Computed values

According to PBEsol+DMFT, Al₄Nb₂Y (space group I4/mmm, tetragonal) has a long-time d-shell moment in the paramagnet (maximum over sites) of 0.110 μ_B, a largest instantaneous d-shell magnetic moment of 1.754 μ_B and a ratio of the quasiparticle effective mass to the band mass of 1.069.
Experimentally, CdTe (P63mc) has a band gap of 1.47 eV (film, UV-Vis absorption). At the B3PW91 level, wurtzite CdTe (space group P63mc) shows a calculated E_gap of 1.83 eV.
According to DFT-LDA, Zn₈SeTe₇ (space group Pmm2, orthorhombic) has a conduction-band effective mass of 0.08 m0.
According to DFT (PBEsol), Pb7Se3Te4 (space group R-3m) (-1.6% uniaxial strain along [0001]) has a harmonic mean of the directional hole effective masses of 0.102 m0, a strain energy Es of 1.062 meV atom⁻¹ and a uniaxial stress (+ tensile, − compressive) of -0.661 GPa.
At the BEEF-vdW level, Cs2BaZn2Se4 (space group C2/m) shows a ΘD (elastic) of 155.0 K.
At the WC level, KCrS2O8 (space group P-3) shows a largest local spin magnetic moment μ_spin of 2.657 μ_B, a MCA energy (positive for easy-axis anisotropy) of 0.001 meV atom⁻¹, a MCA energy density (+ easy axis, − easy plane) of 0.012 MJ/m³ and an atomic orbital magnetic moment (most magnetic element) of -0.044 μ_B.
According to r2SCAN meta-GGA, ZnMg₃STeSe₂ (space group Amm2, orthorhombic) has a ΘD (elastic) of 258.3 K.
At the rev-vdW-DF2 level, TaTi4S7Se3 (space group P3m1) shows a formation enthalpy of -1.32 eV per atom.
According to BEEF-vdW, Ni₇PdPtFe₃ (space group Pmmm, orthorhombic) has a DOS within ~0.4 eV of EF of 0.942 states/eV per atom, a spin polarization ratio near the Fermi energy of -64.27 % and a largest local spin magnetic moment μ_spin of 2.984 μ_B.
At the LAK level, GaInCdGeN₄ (space group I4̄, tetragonal) ([100] axis strained uniaxially by -3%) shows a harmonic mean of the directional hole effective masses of 0.354 m0.
At the rev-vdW-DF2 level, SnZrHfSe₆ (space group R3̄, rhombohedral) (ordered R3̄ structure with 100% unlike-atom pairs) shows a formation enthalpy of -0.96 eV per atom.
According to DFT (PBEsol), Cs2Ag2ZrSe4 (space group C222) (C222 order with 100% unlike pairs) has a V/N of 30.5 Å³/atom.
According to PBEsol+SOC, stannite HgCu₂GeS₄ (space group I4̄2m, tetragonal) ([100] axis strained uniaxially by -1%) has a strain energy Es of 0.298 meV atom⁻¹ and a uniaxial stress (+ tensile, − compressive) of -0.489 GPa.
At the r2SCAN meta-GGA level, AgNi3In (space group P-1) shows a calculated E_gap of 0.00 eV.
At the DFT-LDA level, U2TlSe6 (space group Immm) (+3.6% biaxial strain in the (001) plane, other dimensions held) (remark: doubtful: the k-mesh, or the interpolation on it, may be too coarse) shows a net spin moment of 0.39 μB/atom.
According to MACE-MPA-0 (machine-learned potential), NbTaAg₂O₆ (space group R3, rhombohedral) has a formation enthalpy of -2.04 eV per atom.
At the DFT (PBEsol) level, ZnTa₃N (space group Cmcm, orthorhombic) shows a lowest Γ-point phonon frequency excluding acoustic modes (imaginary reported as negative) of 85.82 1/cm.
At the DFT (PBEsol) level, Pd₃AgNb₆ (space group Amm2, orthorhombic) (remark: without LO-TO splitting) shows a top zone-centre optical mode of 238 1/cm.
At the r2SCAN meta-GGA level, WV₂SiGe₅ (space group P1, triclinic) shows a V/N of 14.3 Å³/atom.
At the MS1 level, InAlSc₂S₆ (space group Cm, monoclinic) shows a harmonic mean of the directional hole effective masses of 0.727 m0.
At the DFT (PBEsol) level, Ba4Pd4Li3AgZn4 (space group R3m) shows a formation enthalpy of -0.38 eV per atom.
Experiment gives unstrained C18H10Cl2O2S2 (P-1) an optical gap of 2.08 eV (295 K, optical spectroscopy). At the HISS level, C₁₈H₁₀Cl₂O₂S₂ (space group P1̄, triclinic) ([100] axis strained by -3.6%, remaining dimensions unchanged) shows a calculated E_gap of 2.20 eV.
At the rMS-RPBEl level, PtCo₄Ti₅ (space group P4/mmm, tetragonal) (remark: doubtful: it includes the strain energy of another functional's geometry) shows a formation enthalpy of -0.54 eV per atom.
At the DFT-LDA level, La₄PTe₃ (space group Cmmm, orthorhombic) (remark: doubtful: it includes the strain energy of another functional's geometry) shows a formation enthalpy of -1.61 eV per atom.
According to HSE06 hybrid DFT, Ta7Ir (space group Im-3m) has a V/N of 17.3 Å³/atom.
At the r2SCAN meta-GGA level, NiPdCo (space group Imm2, orthorhombic) shows a calculated E_gap of 0.00 eV.
At the r2SCAN meta-GGA level, PdRhMo₆ (space group Pm3̄, cubic) shows a mass per unit volume of 10.66 g cm⁻³, a mean nearest-neighbor separation of 2.543 Å, a lattice parameter along the a axis of 4.964 Å and an average distance from the Mo site to its 14 nearest neighbors of 2.884 Å.
At the rMS-RPBEl level, Hf₃S₅Se (space group R3, rhombohedral) shows a harmonic mean of the directional hole effective masses of 0.778 m0.
At the r2SCAN meta-GGA level, AuPd₃Ti₄ (space group Pm, monoclinic) shows a mass per unit volume of 9.256 g cm⁻³, a mean nearest-neighbor separation of 2.698 Å, a lattice parameter along the a axis of 5.044 Å, a lattice constant b of 4.536 Å, a cell parameter along the c axis of 5.550 Å and a conventional unit cell angle β of 90.74 deg.
At the r2SCAN+D3(BJ) level, Hf₅S₂Se₆Te₂ (space group P3m1, trigonal) ((0001) plane strained biaxially by +2.4%) shows a strain energy Es of 11.49 meV atom⁻¹ and an average of the two in-plane principal stresses (tension taken as positive) of 2.986 GPa.
At the HSE06 hybrid DFT level, AlRuKH₆ (space group P312, trigonal) shows a calculated E_gap of 3.41 eV.
At the r2SCAN meta-GGA level, GeSiO₄ (space group C2, monoclinic) shows a formation enthalpy of -2.39 eV per atom.